{"formula": "MgSnN2", "sg": "R3m", "xc": "MS2", "calculated energy separation between the highest filled and lowest empty states [eV]": 0.000}
{"formula": "(100) Pb4Se5Sn surface", "sg": "I4/mmm", "case": "6.4 Å thick", "xc": "LDA", "nearest-neighbor distance averaged over all atoms [Å]": 2.827, "distance between the top and bottom atomic planes of the slab [Å]": 4.165, "minimum atomic pair distance r_min [Å]": 2.719}
{"formula": "Lu2NbO8Ta", "sg": "P2", "xc": "MACE-MPA-0 (machine-learned potential)", "bulk elastic modulus [GPa]": 112}
{"formula": "La2Na2O10Si3", "sg": "I4/mmm", "case": "fluorine replacing oxygen (site 2 of 4), 10% F-doped", "xc": "r²SCAN", "a-axis length [Å]": 3.536, "lattice parameter c [Å]": 29.53, "mean shortest interatomic distance from the doping site [Å]": 1.796, "change in average atomic volume [%]": 1.012}
{"formula": "O4RuTa", "sg": "Pmmm", "xc": "r²SCAN", "volume [Å³/atom]": 11.2}
{"formula": "Co", "sg": "Fm-3m", "xc": "PBE", "a-axis length [Å]": 3.529, "calculated density [g/cc]": 8.905, "nearest-neighbor distance averaged over all atoms [Å]": 2.496, "minimum atomic pair distance r_min [Å]": 2.496, "experiment": "a = 3.548 Å (β, fcc, in vacuo), density 8.8 g/cm³ (fcc, 298 K)"}
{"formula": "ordered WGe0.25Si1.75", "sg": "Amm2", "case": "zinc replacing silicon (site 3 of 5), substituted fraction x = 1/14", "xc": "PBEsol", "remark": "doubtful: it includes the strain energy of another functional's geometry", "substitution energy E_sub [eV]": 0.80}
{"formula": "ordered Bi2Se0.5S0.5", "sg": "P-3m1", "case": "neutral bismuth vacancy (next to 3 Bi and 3 S), 36-site supercell, all Δμ = 0 relative to the elemental phases", "xc": "r2SCAN+D3(BJ)", "remark": "doubtful: it includes the strain energy of another functional's geometry", "energy of formation [eV]": 0.88}
{"formula": "(001) diamond cubic elemental silicon surface", "case": "hydrogen-terminated film, 9.6 Å thick", "xc": "LAK", "remark": "doubtful: it includes the strain energy of another functional's geometry", "surface energy referenced to the bulk and molecular H2 [J/m^2]": 0.363}
{"formula": "NbWO4", "sg": "Cmmm", "case": "(100) surface, 3.5 Å film", "xc": "r²SCAN", "remark": "doubtful: it includes the strain energy of another functional's geometry", "surface energy [J/m^2]": 1.52}
{"formula": "(110) AlMgSc2 surface", "sg": "Fm-3m", "case": "7.3 Å thick", "xc": "PBEsol", "surface energy [J/m^2]": 1.37}
{"formula": "P2-sodium cobalt oxide", "case": "lead replacing sodium, 25% Pb-doped", "xc": "AM05", "calculated energy separation between the highest filled and lowest empty states [eV]": 0.000}
{"formula": "InAlPSb", "sg": "R3m", "case": "Sn substituting for Sb, 1 in 7", "xc": "PBE", "N(E) within ~0.4 eV of EF [states/eV per atom]": 0.155}
{"formula": "(101) CuTh2 surface", "sg": "I4/mcm", "case": "4.4 Å thick", "xc": "PET-OMat-S (machine-learned potential)", "surface energy [J/m^2]": 1.12}
{"formula": "zincblende cadmium(II) selenide", "xc": "PBE+D4", "isotropic Poisson ratio (VRH)": 0.370, "polycrystalline P-wave velocity [km/s]": 3.519, "speed of sound (shear waves, polycrystal) [km/s]": 1.598, "ΘD (elastic) [K]": 174.5, "experiment": "CdSe (P63mc): Poisson's ratio 0.37, longitudinal speed of sound 3.57 km/s (single crystal, low temperature, resonant Brillouin scattering), transverse speed of sound 1.54 km/s (single crystal, 300 K, piezoelectrically active shear mode), Debye temperature 180 K"}
{"formula": "AgCu5Sn2", "sg": "Pmm2", "xc": "vdW-DF-C09", "N(E) within ~0.4 eV of EF [states/eV per atom]": 0.252}
{"formula": "N2TaW", "sg": "Pmm2", "case": "carbon replacing nitrogen (next to 4 Ta and 2 W), substituted fraction x = 1/16", "xc": "PBEsol", "a-axis length [Å]": 2.858, "b [Å]": 2.899, "lattice parameter c [Å]": 5.011, "mean dopant-site bond length (CN = 6) [Å]": 2.198, "change in average atomic volume [%]": 0.194}
{"formula": "α-ditantalum carbide", "case": "neutral tantalum vacancy, 27-atom simulation cell", "xc": "LDA", "N(E) within ~0.4 eV of EF [states/eV per atom]": 0.437}
{"formula": "(010) Rh2Sn surface", "sg": "Pnma", "case": "4.2 Å thick", "xc": "PBEsol", "electron work function [eV]": 4.73}
{"formula": "O5PTa", "sg": "C2/c", "xc": "r²SCAN", "a-axis length [Å]": 7.450, "b [Å]": 7.378, "lattice parameter c [Å]": 7.422, "calculated density [g/cc]": 5.464, "nearest-neighbor distance averaged over all atoms [Å]": 1.641, "β angle of the conventional unit cell [°]": 119.6}
{"formula": "orthorhombic silicon(IV) selenide", "case": "neutral selenium vacancy, 36-atom supercell at +1.5% (100) epitaxial strain", "xc": "rev-vdW-DF2", "average outward movement of the atoms coordinating the defect site [Å]": -0.077, "largest displacement of a host atom [Å]": 0.389}
{"formula": "(11-20) ordered PbS0.5Se0.5 surface", "sg": "R-3m", "case": "8.5 Å thick", "xc": "HSE06", "ionization energy [eV]": 5.02}
{"formula": "(110) B2 CoFe surface", "case": "7.9 Å thick", "xc": "PBEsol", "electron work function [eV]": 4.98}
{"formula": "dhcp aluminium", "sg": "P63/mmc", "xc": "EAM (force field)", "volume [Å³/atom]": 16.6, "experiment": "Al (Fm-3m): volume 16.41 Å³/atom (diffraction)"}
{"formula": "GePbSn2", "sg": "P3m1", "xc": "PBE", "a-axis length [Å]": 4.585, "lattice parameter c [Å]": 7.658, "calculated density [g/cc]": 6.160, "nearest-neighbor distance averaged over all atoms [Å]": 2.768, "minimum atomic pair distance r_min [Å]": 2.704}
{"formula": "NbO8Sc2Ta", "sg": "P2", "xc": "PBEsol0", "remark": "doubtful: it includes the strain energy of another functional's geometry", "alloy formation enthalpy from the P2/c parent compounds ScTaO4 and ScNbO4 [meV per atom]": 0.028}
{"formula": "TiSiO4", "sg": "P2/c", "case": "(001) surface, 6.7 Å film", "xc": "PBEsol", "surface energy [J/m^2]": 1.32}
{"formula": "Al2TaNbO8", "sg": "P2", "xc": "MACE-MPA-0 (machine-learned potential)", "volume [Å³/atom]": 10.4}
{"formula": "Mn2O3", "sg": "Ia-3", "xc": "PBEsol+U", "maximum atom-resolved spin moment [Bohr magnetons]": 4.010, "experiment": "Mn2O3 (Pbca): ordered moment 3.3 μB (for Mn, 2 K, neutron powder diffraction)"}
{"formula": "(11-20) BrCd2ClH2O2 surface", "sg": "P3m1", "case": "9.2 Å thick", "xc": "PBE+D3", "remark": "doubtful: it includes the strain energy of another functional's geometry", "surface energy [J/m^2]": 0.61}
{"formula": "BGa2InP4", "sg": "P3m1", "case": "lead replacing indium, substituted fraction x = 1/4", "xc": "PBE", "a-axis length [Å]": 3.799, "lattice parameter c [Å]": 12.79, "mean dopant-site bond length (CN = 4) [Å]": 2.597, "change in average atomic volume [%]": 0.933}
{"formula": "(11-20) AlAsGaSb surface", "sg": "P3m1", "case": "6.3 Å thick", "xc": "HSE06@PBE", "calculated VBM–CBM gap [eV]": 1.02}